DFT results

| Crystal | Space group | Method | Remark | Volume [Å³/atom] | lab value |
|---|---|---|---|---|---|
| NbRuP | Pnma | MACE-MPA-0 (machine-learned potential) | - | 14.3 | - |
| SrMg<sub>2</sub>I<sub>6</sub> | C2/m | rev-vdW-DF2 | - | 38.1 | - |
| Ta5Mo3 | P4/mmm | r2SCAN meta-GGA | - | 17.0 | - |
| Ti<sub>4</sub>Co<sub>2</sub>Al<sub>5</sub> | P2/m | MS-PBEl | - | 15.4 | - |
| Li<sub>3</sub>YAs<sub>2</sub> | P-3m1 | PET-MAD-S 1.6 (machine-learned potential) | - | 17.5 | - |
| Ga<sub>4</sub>Se<sub>3</sub>S | Cm | PET-OMat-S+D3(BJ) (machine-learned potential) | - | 23.8 | - |
| HfAu<sub>2</sub>Al | P6<sub>3</sub>/mmc | r2SCAN meta-GGA | - | 18.2 | - |
| CrRh<sub>3</sub> | P-6m2 | r2SCAN meta-GGA | - | 13.2 | - |
| SrFe<sub>2</sub>ZrO<sub>6</sub> | Pmn2<sub>1</sub> | DFT (PBEsol) | not the ground state | 10.7 | - |
| Ba2SrCaSe4 | P2/m | PET-MAD-S 1.6 (machine-learned potential) | - | 32.3 | - |
| Ti<sub>4</sub>BiSb<sub>3</sub> | R3 | DFT (PBEsol) | - | 19.5 | - |
| α-TeVO<sub>4</sub> | P2<sub>1</sub>/c | MACE-MPA-0 (machine-learned potential) | - | 13.4 | volume = 12.78 Å³/atom (diffraction) |
| PtNiGa | C2/m | MACE-MPA-0 (machine-learned potential) | - | 13.6 | - |
| CoNiPtSi3 | Pm | PET-OMat-S (machine-learned potential) | - | 12.6 | - |
| MoNiSi | Pnma | r2SCAN meta-GGA | - | 12.6 | - |
| Al8C2S5O3 | P1 | HSE06 hybrid DFT | - | 16.2 | - |
| Ag<sub>3</sub>PTe<sub>4</sub> | Pmn2<sub>1</sub> | PET-OMAD-S (machine-learned potential) | - | 29.4 | - |
| Cu<sub>4</sub>MoW<sub>3</sub>O<sub>14</sub> | P1 | r2SCAN meta-GGA | - | 12.2 | - |
| IrRh<sub>2</sub>Co<sub>5</sub> | C222<sub>1</sub> | r2SCAN meta-GGA | - | 12.4 | - |
| Hf3Rh4In | C2/m | r2SCAN meta-GGA | - | 17.1 | - |
| ZrIr<sub>2</sub>In | I4/mmm | r2SCAN meta-GGA | - | 17.1 | - |
| TiTaCu | P4/nmm | r2SCAN+D3(BJ) | - | 15.2 | - |
| BaSr3Pd4Te4 | C2 | HSE06 hybrid DFT | - | 27.8 | - |
| BaSr<sub>2</sub>Ag<sub>3</sub>O<sub>6</sub> | C2/m | r2SCAN-L | - | 15.6 | - |
| La<sub>2</sub>Ir<sub>3</sub>Hg | R-3m | DFT (PBEsol) | - | 19.6 | - |
| molybdenum monoarsenide | P-6m2 | DFT (PBEsol) | - | 15.8 | - |
| PoHgSe<sub>2</sub> | C2/m | PET-MAD-S 1.6+D3(BJ) (machine-learned potential) | - | 28.8 | - |
| Zr<sub>3</sub>Ti<sub>3</sub>Sn<sub>2</sub> | Pm | BEEF-vdW | - | 20.5 | - |
| Ba2Ga3Ge | P6/mmm | HSE06 hybrid DFT | - | 28.5 | - |
| Ni<sub>5</sub>O<sub>8</sub> | C2/m | PET-OMat-S (machine-learned potential) | not the ground state | 9.8 | - |
| ScPd | Cmcm | DFT (PBEsol) | - | 18.1 | ScPd (Pm-3m): volume = 17.69 Å³/atom (diffraction) |
| MgHgTe<sub>2</sub> | P3m1 | TM | - | 33.9 | - |